According to DFT-LDA, AgNi2VS4 (P-42m) (+1% biaxial strain in the (001) plane) (remark: doubtful: the smearing may have much effect on the result) has a net magnetic moment μ of 0.00 μ_B/atom.
According to r2SCAN meta-GGA, Ta3Cu5 (P4/mmm) has a volume of 14.0 Å³ per atom.
According to DFT (PBEsol), cubic AgBaCoH6 (F-43m, cubic) has a formation energy of -0.21 eV/atom.
At the PET-MAD-S 1.6 (machine-learned potential) level, Al2PSb (P3m1) shows a bulk modulus K of 64 GPa.
At the vdW-DF2 level, tetragonal Cs2NbO3F (I4mm, tetragonal) (on the lattice of Rb2NbO3F) (remark: doubtful) shows an average electron effective mass of 0.47 mₑ.
According to r2SCANh+SOC, rhombohedral rubidium dibromoiodide (R-3m, rhombohedral) (+2.4% uniaxial strain along [0001]) has a calculated smallest direct gap of 2.837 eV.
At the rev-vdW-DF2 level, tetragonal FeBi2 (I4/mcm, tetragonal) (spins up-up-down-down) shows a DOS within ~0.4 eV of E_F of 1.067 states/eV per atom and a maximum site-projected spin moment of 2.269 μB.
At the DFT (PBEsol) level, α-nickel(II) sulfide (P6_3/mmc, hexagonal) (remark: doubtful) shows a mean Fermi speed of 3.694 10⁵ m/s.
At the vdW-DF-cx level, monoclinic YInCl6 (C2/c, monoclinic) shows a formation energy of -1.97 eV/atom.
At the PET-OMat-S (machine-learned potential) level, tetragonal TaPd8 (I4/mmm, tetragonal) shows a formation energy of -0.34 eV/atom.
At the r2SCAN meta-GGA level, MgSc2Se2Te2 (C2) shows an average electron effective mass of 1.30 mₑ.
According to DFT-LDA, cubic VNi7 (Fm-3m, cubic) has a net magnetic moment μ of 0.11 μ_B/atom.
According to DFT (PBEsol), NiAs-type barium oxide (P6_3/mmc, hexagonal) (-1.6% biaxial strain in the (11-20) plane) has a volume of 19.5 Å³ per atom.
At the PBEsol+DMFT level, tetragonal Pd2C (I4/mcm, tetragonal) shows a largest screened d-shell local moment in the paramagnetic phase of 0.029 μB, an instantaneous d-shell moment (maximum over sites) of 0.853 μB and a quasiparticle mass renormalization of 1.048.
According to HSE06 hybrid DFT, B-Ta2O5 (C2/c) (+0.75% uniaxial strain along [100]) has a calculated smallest direct gap of 4.803 eV, an elastic strain energy of 0.520 meV/atom and a uniaxial stress (tension positive) of 2.043 GPa. In the lab, unstrained Ta2O5 (Amm2) shows a band gap of 4.0 eV (powder, diffuse reflectance).
At the r2SCAN+D3(BJ) level, HBr phase III (Cmc21) (+2.4% biaxial strain in the (001) plane) shows a cell length b of 5.370 Å, a ρ_calc of 2.968 g/cm³, a nearest-neighbor distance averaged over all atoms of 1.450 Å, a shortest Br–X distance (X in the first shell) of 1.450 Å, a maximum first-shell Br–neighbour separation r_max of 1.450 Å and a lattice strain perpendicular to the (001) planes of -1.703 %. In the lab, HBr (Cmc21) shows a = 6.12, b = 5.44, c = 5.614 Å (diffraction, on the paper's own axes). In the lab, unstrained HBr (cubic, Fm-3m) shows a density of 2.78 g/cm³ (100 K).